When VNbO5 (P4/nmm) is calculated with MN12-SX, the computed E_g^dir is 3.100 eV.
We ran r2SCAN on LaSH (P-6m2) (at 3 GPa) and found that its volume per atom is 18 Å³/atom.
We ran PBEsol on a nanosheet of Ge2SeTe (uniaxial Δa/a_0 = +3%, with a the shortest lattice vector) (remark: doubtful) and found that its valence band maximum below the vacuum level is 4.4 eV.
We ran PBEsol+DMFT on PdNb2Se6 (C2/m) ((100) in-plane biaxial strain of -0.5%) and found that its maximum PM-phase persistent d-shell moment is 0.058 μ_B, its maximum equal-time d-shell moment is 1.673 μ_B and its m*/m_band is 1.071.
When Ca4Bi3SbO14 (C2/m) is calculated with rMS-RPBEl, the computed E_g^dir is 1.074 eV.
When Zr4PbSiN2 (P2/m) (using the Ti4PbSiN2 cell parameters) is calculated with PET-OMAD-S (machine-learned potential), the bulk elastic modulus is 314 GPa.
We ran PBEsol on Rh3Ga (I4/mmm) and found that its a-axis length is 3.840 angstrom, its c-axis lattice parameter is 7.421 angstrom, its crystallographic density D_x is 11.48 g/cc and its mean distance to the closest neighbouring atom is 2.670 angstrom.
When PtCo2PdNi4 (P-4m2) is calculated with optPBE-vdW, the DOS near E_F (about ±0.2 eV) is 1.257 states/eV per atom, the spin polarization near E_F is -66.44 % and the largest local spin magnetic moment μ_spin is 1.770 μ_B.
When La4PdO7 (C2/m) is calculated with HSE06, the computed E_g^dir is 2.517 eV.
We ran r²SCAN+D3(BJ) on Cd2Al2Te4Se (P-3m1) and found that its crystallographic density D_x is 5.429 g/cc, its mean distance to the closest neighbouring atom is 2.684 angstrom, its a-axis length is 4.203 angstrom, its c-axis lattice parameter is 17.35 angstrom and its average distance from the Te site to the atoms in its nearest-neighbour shell is 2.652 angstrom.
We ran mBEEF on MgSnC2N4 (R-3m) and found that its directionally averaged hole effective mass (harmonic mean) is 3.558 mₑ.
We ran PBEsol+DMFT on ScFeC2 (Amm2) (+1.6% biaxial strain in the (001) plane, other dimensions held) and found that its maximum PM-phase persistent d-shell moment is 0.560 μ_B, its maximum equal-time d-shell moment is 1.806 μ_B and its m*/m_band is 1.565.
We ran HSE06 on Hf6SnBi2 (P-62m) (-1.5% strain applied along the [0001] axis) and found that its computed band gap E_g is 0.0 eV.
When MgAl2O4 spinel (Fd-3m) (-1.5% strain applied along the [111] axis) is calculated with HSE06, the a-axis length is 8.055 angstrom, the crystallographic density D_x is 3.617 g/cc, the mean distance to the closest neighbouring atom is 1.911 angstrom, the minimum first-shell coordination distance d_min of Al is 1.907 angstrom, the longest Al bond length in the first coordination shell is 1.917 angstrom and the mean lateral strain ε_lat is 0.301 %. Measurements on unstrained MgAl2O4 (Fd-3m) find a density of 3.57 g/cm³. Measurements on unstrained MgAl2O4 (face-centred cubic, Fd-3m) find a = 8.083 Å.
When AlGaS2Se (Cmc2_1) ((010) in-plane biaxial strain of +1.6%) is calculated with HSE06+D3, the computed band gap E_g is 3.1 eV.
We ran PBEsol on Zn4HgS2Te3 (Cm) and found that its volume per atom is 25 Å³/atom.
We ran HSE06 on RhCo3 (P-6m2) and found that its E_form is -0.1 eV/atom.
When Ga2IBr (C2/m) is calculated with r²SCAN-L, the conduction-band effective mass is 0.15 mₑ.
We ran PET-OMat-S (machine-learned potential) on Ti6RuTeSe (P-62c) and found that its E_form is -0.5 eV/atom.
When Zr3Ta5N8 (Amm2) is calculated with r²SCAN+SOC, the computed band gap E_g is 0.0 eV.
We ran PET-OMat-S (machine-learned potential) on ScCu2TaO6 (R3) and found that its volume per atom is 11 Å³/atom.
When SrAu4Bi4 (I4/m) is calculated with r2SCAN, the volume per atom is 28 Å³/atom.
We ran r2SCAN on LaHg2Cd (Fm-3m) (using the LaHg2Tl cell parameters) and found that its modulus of rigidity (Hill average) is 12.27 GPa, its aggregate Young's modulus Y (VRH) is 33.83 GPa, its elastic constant C11 is 61.97 GPa, its elastic constant C12 is 38.44 GPa, its elastic constant C44 is 12.62 GPa and its polycrystalline Poisson's ratio ν (Hill average) is 0.378.
When Gd2C (R-3m) is calculated with PBEsol+SOC, the net magnetization is 5.1 Bohr magnetons per atom. Experiment gives it a saturation moment per atom of 5.2 μB (anti-CdCl2-type layered rhombohedral, single crystal, 2 K, vibrating sample magnetometry).
When CoNiSn6 (R-3) is calculated with SevenNet-0 (machine-learned potential), the volume per atom is 23 Å³/atom.
We ran rVV10 on C4N5S3 (P-1) (at 6 GPa) and found that its computed band gap E_g is 0.0 eV.
We ran PBEsol0 on RbCaSbBr6 (P-31c) and found that its computed band gap E_g is 4.7 eV.
We ran r2SCAN on SbInF6 (R-3) (-2.25% biaxial strain in the (0001) plane) and found that its E_strain is 1.740 meV/atom and its mean biaxial stress (tension positive) is -0.349 GPa.
When Mn2PtIn (F-43m) (using the Mn2CoIn cell parameters) is calculated with PBEsol (remark: doubtful), the DOS near E_F (about ±0.2 eV) is 0.631 states/eV per atom.
We ran r2SCAN on Ni2CuTi5 (Imm2) (on the lattice of Ni2CuAl5) and found that its DOS near E_F (about ±0.2 eV) is 1.206 states/eV per atom.
When Kr (Fm-3m) is calculated with HSE06+D3, the volume per atom is 55 Å³/atom.
We ran DD-RSH-CAM on Y6WO12 (R-3) (pressurized to 8 GPa) and found that its computed band gap E_g is 5.4 eV.